DFT results

Pt2Al3 in P-3m1 by PBEsol -> density of states within about 0.2 eV of the Fermi level 0.173 states/eV per atom, Drude plasma energy (mean over directions) 5.451 eV, Drude plasma energy (in the basal plane) 5.941 eV, Drude plasma energy (along c) 4.307 eV, resistivity times mean free path, ρλ (mean over directions) 16.97 10⁻¹⁶ Ω m², resistivity times mean free path, ρλ (in the basal plane) 14.28 10⁻¹⁶ Ω m²
white tin (tin) by PBEsol -> density of states within about 0.2 eV of the Fermi level 0.468 states/eV per atom, mean Fermi velocity 12.92 10⁵ m/s, Drude plasma energy (mean over directions) 9.213 eV, Drude plasma energy (in the basal plane) 9.514 eV, Drude plasma energy (along c) 8.580 eV, resistivity times mean free path, ρλ (mean over directions) 8.139 10⁻¹⁶ Ω m²
TaNb2N3 in P-6m2 by r2SCAN (remark: doubtful) -> density of states within about 0.2 eV of the Fermi level 0.059 states/eV per atom
Mo2RhAl5 in P4/mmm by optB86b-vdW -> density of states within about 0.2 eV of the Fermi level 0.754 states/eV per atom
cubic scandium nitride by PBE+SOC -> density of states within about 0.2 eV of the Fermi level 0.022 states/eV per atom
TaNbMo2 in Cmm2 by revPBE -> density of states within about 0.2 eV of the Fermi level 0.658 states/eV per atom, mean Fermi velocity 6.112 10⁵ m/s
ε-titanium hydride in I4/mmm by LAK -> density of states within about 0.2 eV of the Fermi level 0.342 states/eV per atom
B2 cobalt aluminide by LDA -> density of states within about 0.2 eV of the Fermi level 0.392 states/eV per atom, mean Fermi velocity 3.178 10⁵ m/s
rock salt titanium carbide in Fm-3m by r2SCAN -> density of states within about 0.2 eV of the Fermi level 0.129 states/eV per atom
copper by PBEsol -> density of states within about 0.2 eV of the Fermi level 0.299 states/eV per atom, mean Fermi velocity 10.87 10⁵ m/s, Drude plasma energy (mean over directions) 9.079 eV, resistivity times mean free path, ρλ (mean over directions) 6.521 10⁻¹⁶ Ω m²; vs experimental value: plasma energy = 8.8 eV (Drude fit to optical data)
AlWCO in P3m1, keeping the AlWCN lattice by PBEsol -> density of states within about 0.2 eV of the Fermi level 0.549 states/eV per atom, mean Fermi velocity 2.450 10⁵ m/s, Drude plasma energy (mean over directions) 3.007 eV, Drude plasma energy (in the basal plane) 3.269 eV, Drude plasma energy (along c) 2.396 eV, resistivity times mean free path, ρλ (mean over directions) 14.79 10⁻¹⁶ Ω m²
AuIn2 in Fm-3m, at 4 GPa by WC -> density of states within about 0.2 eV of the Fermi level 0.333 states/eV per atom, mean Fermi velocity 11.87 10⁵ m/s
NaCl-type cadmium telluride by LDA -> density of states within about 0.2 eV of the Fermi level 0.440 states/eV per atom, mean Fermi velocity 6.240 10⁵ m/s
B11 TiAg in P4/nmm by r2SCAN -> density of states within about 0.2 eV of the Fermi level 0.422 states/eV per atom, Drude plasma energy (mean over directions) 4.402 eV, Drude plasma energy (in the basal plane) 4.800 eV, Drude plasma energy (along c) 3.471 eV, resistivity times mean free path, ρλ (mean over directions) 17.87 10⁻¹⁶ Ω m², resistivity times mean free path, ρλ (in the basal plane) 16.64 10⁻¹⁶ Ω m²
RuO2 in P42/mnm, +0.5% uniaxial strain along [001] by r2SCAN -> density of states within about 0.2 eV of the Fermi level 0.478 states/eV per atom, Drude plasma energy (mean over directions) 3.369 eV, Drude plasma energy (in the basal plane) 3.434 eV, Drude plasma energy (along c) 3.235 eV, resistivity times mean free path, ρλ (mean over directions) 14.78 10⁻¹⁶ Ω m², resistivity times mean free path, ρλ (in the basal plane) 14.23 10⁻¹⁶ Ω m²; vs experimental value: RuO2 (P42/mnm): plasma energy = 3.16 eV (in the basal plane, for light polarised along a, at 10 K and at room temperature, from optical reflectivity, on a single crystal); unstrained RuO2 (P42/mnm): plasma energy = 5.22 eV (Drude term of Drude-Lorentz fit, bulk)
TaNbGe in P3m1 by PBEsol -> density of states within about 0.2 eV of the Fermi level 0.522 states/eV per atom, mean Fermi velocity 4.382 10⁵ m/s, shear modulus (Hill average) 38.46 GPa, Young's modulus (Hill average) 107.2 GPa, elastic constant C11 210.9 GPa, elastic constant C12 127.4 GPa
TiAlRu2 in P4/mmm by LDA (VWN) -> density of states within about 0.2 eV of the Fermi level 0.633 states/eV per atom, mean Fermi velocity 3.832 10⁵ m/s
MoTaW2 in P4mm by optB88-vdW -> density of states within about 0.2 eV of the Fermi level 0.439 states/eV per atom, mean Fermi velocity 7.381 10⁵ m/s
MoCu in P4/nmm by LAK -> density of states within about 0.2 eV of the Fermi level 0.507 states/eV per atom, mean Fermi velocity 4.625 10⁵ m/s
L12 ScGa3 in Pm-3m, on the lattice of ScAl3 by r2SCAN -> density of states within about 0.2 eV of the Fermi level 0.414 states/eV per atom, Drude plasma energy (mean over directions) 7.152 eV, resistivity times mean free path, ρλ (mean over directions) 8.914 10⁻¹⁶ Ω m²
hexagonal close-packed yttrium, under biaxial strain of +1.5% in the (0001) plane by r2SCAN -> density of states within about 0.2 eV of the Fermi level 1.837 states/eV per atom, mean Fermi velocity 2.884 10⁵ m/s, Drude plasma energy (mean over directions) 3.900 eV, Drude plasma energy (in the basal plane) 3.199 eV, Drude plasma energy (along c) 5.016 eV, resistivity times mean free path, ρλ (mean over directions) 10.97 10⁻¹⁶ Ω m²
RuCuNb2 in P4/mmm by WC -> density of states within about 0.2 eV of the Fermi level 0.795 states/eV per atom, mean Fermi velocity 3.317 10⁵ m/s
palladium, P = 15 GPa by PBE -> density of states within about 0.2 eV of the Fermi level 2.087 states/eV per atom, mean Fermi velocity 2.987 10⁵ m/s, Drude plasma energy (mean over directions) 7.544 eV, resistivity times mean free path, ρλ (mean over directions) 4.088 10⁻¹⁶ Ω m²; vs experimental value: Pd (Fm-3m) at ambient pressure: plasma energy = 6.5 eV (crystalline, Drude fit)
AlB2-type tantalum diboride, under biaxial strain of -2% in the (11-20) plane by WC -> density of states within about 0.2 eV of the Fermi level 0.305 states/eV per atom, mean Fermi velocity 9.138 10⁵ m/s
YGa2 in P6/mmm, (0001) plane strained biaxially by +3.6%, remaining dimensions unchanged by PBE -> density of states within about 0.2 eV of the Fermi level 0.513 states/eV per atom, mean Fermi velocity 5.619 10⁵ m/s
CdAg2S2 in P-3m1 by vdW-DF-C09 (remark: doubtful) -> density of states within about 0.2 eV of the Fermi level 0.029 states/eV per atom
NbRh3 in Pm-3m by PBEsol -> density of states within about 0.2 eV of the Fermi level 0.551 states/eV per atom, mean Fermi velocity 5.359 10⁵ m/s, Drude plasma energy (mean over directions) 5.687 eV, resistivity times mean free path, ρλ (mean over directions) 9.385 10⁻¹⁶ Ω m²
Ti2AlN in P63/mmc, at 5 GPa by PW91 -> density of states within about 0.2 eV of the Fermi level 0.460 states/eV per atom
ZrHf3C4 in Pmmm, keeping the ZrTa3C4 lattice by LDA (VWN) -> density of states within about 0.2 eV of the Fermi level 0.141 states/eV per atom
rock-salt ZrN in Fm-3m, +0.5% uniaxial strain along [110] by vdW-DF-cx -> density of states within about 0.2 eV of the Fermi level 0.328 states/eV per atom, mean Fermi velocity 10.29 10⁵ m/s, Drude plasma energy (mean over directions) 8.874 eV, resistivity times mean free path, ρλ (mean over directions) 6.598 10⁻¹⁶ Ω m²; vs experimental value: ZrN (Fm-3m): plasma energy = 7.35 eV (film, 295 K, Drude-Lorentz fit to published optical spectra)
B1 niobium carbide, under biaxial strain of -1.6% in the (001) plane by PBE+SOC -> density of states within about 0.2 eV of the Fermi level 0.349 states/eV per atom, mean Fermi velocity 8.293 10⁵ m/s
InTe in Fm-3m, at 8 GPa by PBEsol -> density of states within about 0.2 eV of the Fermi level 0.390 states/eV per atom, mean Fermi velocity 11.63 10⁵ m/s, Drude plasma energy (mean over directions) 7.676 eV, resistivity times mean free path, ρλ (mean over directions) 10.70 10⁻¹⁶ Ω m²